Simulation summary

With DFT-PBE, we obtain for TiO2 (Pnma) a static dielectric constant of 14.5. Experiment gives TiO2 (rutile, P42/mnm) a static permittivity of 173 (single crystal, along the principal crystal axis).

With DFT-PBE, we obtain for orthorhombic Pb<sub>2</sub>ZrTiO<sub>6</sub> (Pmm2, orthorhombic) (remark: doubtful) an electron effective mass of 1.18 m_e.

With DFT-PBE, we obtain for orthorhombic Au<sub>2</sub>Cu<sub>2</sub>In<sub>3</sub>Sn (Pmm2, orthorhombic) (+0.5% biaxial strain parallel to (001)) a longest distance from Cu to its first shell of neighbours of 2.901 Å and a strain normal to the (001) plane of -0.470 %.

Calculations on tetragonal MgZrO<sub>3</sub> (P4mm, tetragonal) (keeping the MgTiO<sub>3</sub> lattice) with GW (G0W0 from LDA) yield a calculated smallest direct gap of 4.030 eV.

Calculations on hcp Zn ([0001] axis strained by +2%, remaining dimensions unchanged) with PET-OMat-S (machine-learned potential) (remark: doubtful: it relaxed to a cell whose proportions differ from the given one's by over 8%) yield a lowest optical phonon at the zone centre (negative if imaginary) of 54.49 cm⁻¹.

Calculations on rhombohedral ScGa<sub>2</sub>AlO<sub>6</sub> (R-3, rhombohedral) (R-3 site ordering, fraction of unlike pairs = 100%) with DFT-PBE yield a formation energy of -2.49 eV/atom.

Calculations on cubic TaRu<sub>3</sub> (Pm-3m, cubic) with PW91 yield a volume of 14.9 Å³/atom.

Calculations on tetragonal HfSn<sub>3</sub>O<sub>8</sub> (P-4m2, tetragonal) (under 16 GPa) with DFT-PBE yield a lattice constant a of 3.524 Å, a lattice constant c of 10.41 Å, a density of 8.511 g/cm³, a mean distance to the nearest neighbour of 2.031 Å, a shortest distance from O to its first shell of neighbours of 2.023 Å and a longest distance from O to its first shell of neighbours of 2.036 Å.

Calculations on monoclinic MgZn<sub>3</sub>O<sub>4</sub> (Cm, monoclinic) ((100)-plane biaxial strain: +2.4%, cell clamped out of plane) with rigid-ion Morse (force field) (remark: without LO-TO splitting) yield a highest zone-center phonon of 608 cm-1.

With DFT-PBE, we obtain for monoclinic Ba<sub>2</sub>LaNbO<sub>6</sub> (C2/m, monoclinic) an electron effective mass of 0.84 m_e.

With DFT-PBE, we obtain for rhombohedral InAlPSb (R3m, rhombohedral) (-1.2% biaxial strain parallel to (0001)) a calculated band gap of 0.00 eV.

With rVV10, we obtain for trigonal VMoI<sub>6</sub> (P-31m, trigonal) a formation energy of -0.70 eV/atom.

With RPBE, we obtain for orthorhombic CsCaI<sub>2</sub>Br (Pmmm, orthorhombic) (+2% biaxial strain parallel to (001)) an energy relative to the unstrained cell of 3.117 meV/atom and a mean in-plane stress, positive in tension of 0.515 GPa.

With DFT-HSE06, we obtain for 3R-WS<sub>2</sub> a calculated band gap of 1.60 eV. Measurements on WS2 (R3m) find an optical gap of 2.07 eV (3R).

Calculations on orthorhombic Ti<sub>2</sub>N<sub>2</sub>O (Cmc2<sub>1</sub>, orthorhombic) with GW (G0W0 from PBE) yield a calculated band gap of 3.41 eV.

Calculations on Ba2TiSnO6 (P4/mmm) with DFT-PBEsol yield a lattice constant a of 4.067 Å, a lattice constant c of 8.097 Å, a density of 6.659 g/cm³, a mean distance to the nearest neighbour of 2.166 Å, a shortest distance from Sn to its first shell of neighbours of 2.034 Å and a longest distance from Sn to its first shell of neighbours of 2.102 Å.

With DFT-r2SCAN, we obtain for C40 CrSi<sub>2</sub> a volume of 11.6 Å³/atom. Experimentally, it has a volume of 12.02 Å³/atom (diffraction).

Calculations on ZnSnP2 (Aem2) with DFT (LDA) yield a density of 4.680 g/cm³, a mean distance to the nearest neighbour of 2.368 Å, a lattice constant a of 7.898 Å, a lattice constant b of 7.916 Å and a lattice constant c of 11.17 Å. Experimentally, ZnSnP2 (chalcopyrite, I-42d) has a density of 4.53 g/cm³ (from lattice constants).

Calculations on HfTiGe2 (Cmmm) with LAK yield a density of states within about 0.2 eV of the Fermi level of 0.394 states/eV per atom.

Calculations on tetragonal PbMgSSe (P4/mmm, tetragonal) with PET-OMat-S (machine-learned potential) yield a shear modulus (Hill average) of 31.79 GPa, a Young's modulus (Hill average) of 79.67 GPa, an elastic constant C11 of 98.54 GPa, an elastic constant C12 of 51.64 GPa, an elastic constant C13 of 16.49 GPa and an elastic constant C33 of 118.2 GPa.

With DFT-r2SCAN, we obtain for Ge2ZrHfO6 (Pmm2) a calculated smallest direct gap of 2.175 eV.

With DFT-PBEsol, we obtain for tetragonal HfNbN<sub>2</sub> (P4/mmm, tetragonal) a volume of 10.9 Å³/atom.

With GLLB-SC, we obtain for β-GaSe (P6<sub>3</sub>/mmc, hexagonal) (+2% biaxial strain parallel to (0001)) a calculated smallest direct gap of 0.999 eV. Experimentally, unstrained GaSe (P63/mmc) has a smallest direct gap of 1.97 eV (powder, diffuse reflectance).

Calculations on a nanosheet of InSb<sub>3</sub>Se<sub>6</sub> with DFT-PBEsol yield a calculated smallest direct gap of 1.020 eV.

With rev-vdW-DF2, we obtain for Ge8SSe5Te2 (Pm) an electron effective mass of 0.22 m_e.

With DFT-PBE, we obtain for orthorhombic HfZrTaNb<sub>2</sub>N<sub>5</sub> (Imm2, orthorhombic) ([001], [100] shear strain component = +1.2%) a density of states within about 0.2 eV of the Fermi level of 0.390 states/eV per atom, an energy relative to the unstrained cell of 0.998 meV/atom and a shear stress of 2.394 GPa.

With DFT-PBEsol, we obtain for GeSi4C4Sn (Imm2) (-1.5% biaxial strain in the (001) plane) a longest distance from Sn to its first shell of neighbours of 2.144 Å and a strain normal to the (001) plane of 1.168 %.

With PBEsol+SOC, we obtain for Ag (Im-3m) a density of states within about 0.2 eV of the Fermi level of 0.294 states/eV per atom and a mean Fermi velocity of 13.52 10⁵ m/s.

Calculations on Ca6Sb3Br2Cl (P31m) with DFT-PBEsol yield a calculated smallest direct gap of 1.456 eV.

With DFT-PBEsol, we obtain for beta-Ag<sub>2</sub>Te (-1.5% biaxial strain parallel to (010)) an energy relative to the unstrained cell of 3.658 meV/atom and a mean in-plane stress, positive in tension of -1.815 GPa.

With DFT-PBE, we obtain for trigonal GaAl<sub>2</sub>As<sub>3</sub> (P3m1, trigonal) (remark: without LO-TO splitting) a highest zone-center phonon of 360 cm-1.

Calculations on monoclinic Ge<sub>5</sub>Si<sub>11</sub> (Pm, monoclinic) (-0.5% biaxial strain parallel to (001)) with DFT-r2SCAN yield a longest distance from Ge to its first shell of neighbours of 2.417 Å and a strain normal to the (001) plane of 0.171 %.